DFT results

compound; space group; case; theory; result; measured
Al1 Ir1 Ti1 Zn1; F-43m; under uniaxial strain of -3% in the [111] direction; PET-OMat-S (machine-learned potential); volume 14.4 Å³ per atom; -
Ca1 F6 Re1; R-3; (11-20) in-plane biaxial strain of +1%; DFT (LDA); largest spin moment on one atom 2.435 μB; -
C1 Si3; P-3m1; under uniaxial strain of +3% in the [11-20] direction; HSE12s; volume 14.8 Å³ per atom; -
Al2 Ni1 Sc1; Cmcm; -; DFT-PBEsol; "electron-phonon coupling constant λ 0.250; electrons' mean free path at 300 K 9.234 nm"; -
Ga2 Ir1 Ru1; P4/mmm; -; GAM; "density of states within about 0.2 eV of the Fermi level 0.470 states/eV per atom; mean Fermi velocity 5.126 10⁵ m/s"; -
FeSi-type chromium monosilicide; -; -; DFT-r2SCAN; volume 11.8 Å³ per atom; volume 12.33 Å³/atom (diffraction)
Ag1 Ga1 Mg2 Se4; I-42m; -; PET-OMAD-S (machine-learned potential); formation energy -0.81 eV per atom; -
La3 O1 Sn1; Pm-3m; +1.6% biaxial strain in (001), no Poisson relaxation; DFT-HSE06; "density of states within about 0.2 eV of the Fermi level 0.789 states/eV per atom; energy relative to the unstrained cell 6.771 meV/atom; mean in-plane stress, positive in tension 2.549 GPa"; -